Task: estimate the r2SCAN result for Cu3Zr3O in No. 227.
Answer: electrons per atom (filled shells, Zr 4d) 3.0, band centre from the Fermi level (filled shells, Zr 4d) -2.24 eV, electrons per atom (filled shells, Cu 3d) 9.7, band centre from the Fermi level (filled shells, Cu 3d) -3.21 eV, electrons per atom (filled shells, O 2p) 4.8 and band centre from the Fermi level (filled shells, O 2p) -7.50 eV

Task: estimate the r2SCAN+rVV10 result for CuLuCaTe3 in No. 11.
Answer: energy of formation -1.29 eV/atom

Task: estimate the r2SCAN result for Sc5Sb3 in P63/mcm.
Answer: energy of formation -0.96 eV/atom
As measured, Sc5Sb3 (Pnma) has a formation enthalpy of -763.2 kJ/mol (powder, 298 K, high-temperature direct synthesis calorimetry).

Task: estimate the r2SCAN result for Sn4Cu2Y3 in No. 12.
Answer: nearest neighbours (Cu–Sn) 2.62 Å, nearest neighbours (Y–Cu) 2.92 Å and nearest neighbours (Y–Sn) 3.14 Å